| Crystal | Symmetry | System | observed | Method | Remark | Result |
|---|---|---|---|---|---|---|
| TaN | P-62m | +2.4% shear strain between [1-100] and [11-20] | - | DFT (LDA) | - | density of electronic states g(E) within roughly 0.2 eV on either side of the Fermi level 0.106 states/eV per atom |
| monoclinic NaMnSi<sub>2</sub>O<sub>6</sub> | C2/c, No. 15 | ferromagnetic (001) planes stacked antiferromagnetically | - | DFT-HSE06 | - | calculated minimum direct band gap 3.160 eV; maximum spin magnetic moment on a single atom 3.297 μ_B |
| monoclinic ordered Hf<sub>0.5</sub>Zr<sub>0.5</sub>I<sub>2</sub>Cl | C2, No. 5 | biaxially strained by -2% in the (001) plane | - | optB88-vdW | - | E<sub>strained</sub> − E<sub>unstrained</sub> 3.481 meV per atom; mean biaxial stress (tension positive) -0.911 GPa |
| rhombohedral WSSe | R3m, No. 160 | - | - | DFT (LDA) | doubtful: it includes the strain energy of another functional's geometry | E − E(P3m1 order, 13% unlike pairs) -5.031 meV per atom |
| ordered W<sub>0.5</sub>Mo<sub>0.5</sub>S<sub>2</sub> | - | freestanding sheet | - | DFT-HSE06 | doubtful: it includes the strain energy of another functional's geometry | formation energy from the elements -0.91 eV per atom |
| triclinic ordered ZnSiP<sub>0.5</sub>SbAs<sub>0.5</sub> | P1, No. 1 | 50% unlike-species pairs, P1 ordering | - | DFT-r2SCAN | - | atomic volume 23.6 Å3/atom |
| rhombohedral Bi<sub>2</sub>Se<sub>2</sub>Te | R3m, No. 160 | - | Bi2Se2Te (R-3m): volume = 29.43 Å³/atom (diffraction) | HSE06+D3 | - | atomic volume 30.7 Å3/atom |
| monoclinic ordered Mg<sub>0.625</sub>Zn<sub>0.375</sub>S | Pm, No. 6 | - | - | TM | doubtful: it includes the strain energy of another functional's geometry | formation energy from the elements -1.20 eV per atom |
| tetragonal Ba<sub>2</sub>BiNbO<sub>6</sub> | I4/m, No. 87 | with the lattice vectors of Ba<sub>2</sub>TlNbO<sub>6</sub> | Ba2BiNbO6 (double perovskite, R-3): smallest direct gap = 3.24 eV (film, UV-vis transmission and reflection) | DFT-r2SCAN | - | calculated minimum direct band gap 2.349 eV |
| orthorhombic CaNi<sub>2</sub>Pd<sub>2</sub>Ga<sub>6</sub> | Amm2, No. 38 | - | - | DFT-PBEsol | - | calculated band gap E<sub>g</sub> 0.00 eV |
| triclinic CoNiAl<sub>12</sub> | P-1, No. 2 | +2.4% strain applied along the [001] axis | - | PET-OMAD-S (machine-learned potential) | - | atomic volume 15.3 Å3/atom |
| cubic Pd<sub>7</sub>Al | Fm-3m, No. 225 | - | - | GFN1-xTB (tight binding) | without LO-TO splitting | highest-frequency Γ mode without LO–TO splitting 212 cm⁻¹ |
| rhombohedral Ta<sub>2</sub>GaC | R-3m, No. 166 | - | - | HSE12s | - | density of electronic states g(E) within roughly 0.2 eV on either side of the Fermi level 0.416 states/eV per atom; mean Fermi velocity ⟨v<sub>F</sub>⟩ 5.802 10⁵ m/s |
| rhombohedral CsInCl<sub>3</sub> | R-3, No. 148 | - | CsInCl3 (charge-ordered distorted double perovskite, I4/m): optical gap = 2.9 eV (300 K, optical absorbance in diamond anvil cell) | DFT-PBEsol | - | calculated minimum direct band gap 1.913 eV |
| cubic Cs<sub>2</sub>TlAlCl<sub>6</sub> | Fm-3m, No. 225 | with the lattice vectors of Cs<sub>2</sub>TlRhCl<sub>6</sub> | - | DFT (LDA) | - | calculated band gap E<sub>g</sub> 3.13 eV |
| orthorhombic YCo | Cmcm, No. 63 | - | - | DFT (LDA) | - | density of electronic states g(E) within roughly 0.2 eV on either side of the Fermi level 1.082 states/eV per atom; mean Fermi velocity ⟨v<sub>F</sub>⟩ 1.686 10⁵ m/s |